Calculated properties

At the MACE-MPA-0 (machine-learned potential) level, Nb₂TaZr in Fm-3m shows a volume of 19.4 Å3/atom.

At the GGA-PBEsol level, HfK₂TeO₆ in Fm-3m (+2.4% uniaxial strain parallel to [001]) shows a volume of 13.1 Å3/atom.

According to r²SCAN, Al₅In₂As₇ in R3m has a volume of 24.4 Å3/atom.

At the vdW-DF-C09 level, AgZnAu₄Cd₂Ba₂ in C222 shows a volume of 23.9 Å3/atom.

According to r²SCAN, Ge₃C in P3m1 ((10-10) biaxial strain, ε = -2.4%) has a volume of 16.6 Å3/atom.

At the GGA-PBEsol level, InSb2Te in P-1 (-0.5% biaxial strain in the (010) plane) shows a volume of 29.2 Å3/atom.

Experiment gives unstrained AlN (P63mc) a volume of 10.43 Å³/atom (diffraction). At the GGA-PBEsol level, AlN (aluminium nitride) in F-43m ((001) biaxial strain, ε = +1%) shows a volume of 10.6 Å3/atom.

According to GGA-PBEsol, In₄AuNiCa₂ in Amm2 has a volume of 22.0 Å3/atom.

According to r²SCAN, YTlSe2 in R-3m has a volume of 29.2 Å3/atom.

At the rev-vdW-DF2 level, ScHfIr2 in Cmmm shows a volume of 16.9 Å3/atom.

At the r²SCAN level, Al8Ga in I4/mmm shows a volume of 16.0 Å3/atom.

At the HSE level, Sc₃S₄ in I4/mmm ((100) biaxial strain, ε = +1.6%) shows a volume of 20.1 Å3/atom.

At the GGA-PBEsol level, NaCuS in P63/mmc shows a volume of 17.5 Å3/atom.

According to GGA-PBEsol, Ta₂CuSb₃ in P-4m2 has a volume of 19.3 Å3/atom.

At the HSE12 level, Hg₂Zn₄Se₄TeS in Cm shows a volume of 25.4 Å3/atom.

According to HISS, Lu4C3 in I-43d has a volume of 15.7 Å3/atom.

As measured, YC2 (I4/mmm) has a volume of 13.95 Å³/atom (diffraction). According to N12, CaC2-type yttrium dicarbide has a volume of 13.4 Å3/atom.

At the SevenNet-l3i5 (machine-learned potential) level, BaPb2SnTe4 in P2/m shows a volume of 37.1 Å3/atom.

According to r²SCAN, Al₂SrTe₄ in I422 has a volume of 33.9 Å3/atom.

At the rVV10 level, Sn₂ZrS₃Se₃ in P3m1 ((0001) biaxial strain, ε = -0.5%) shows a volume of 25.1 Å3/atom.

According to GGA-PBEsol, InAl5As4P2 in P3m1 has a volume of 22.8 Å3/atom.

At the SevenNet-l3i5+D3(BJ) (machine-learned potential) level, RuLiF₆ in P312 ((0001) biaxial strain, ε = -1.2%) shows a volume of 11.8 Å3/atom.

According to vdW-DF2, B2 cobalt monoaluminide in Pm-3m has a volume of 12.1 Å3/atom.

Measurements on Co2LaSi2 (I4/mmm) find a volume of 16.27 Å³/atom (diffraction). At the HSE level, Co₂LaSi₂ in Fmmm shows a volume of 15.8 Å3/atom.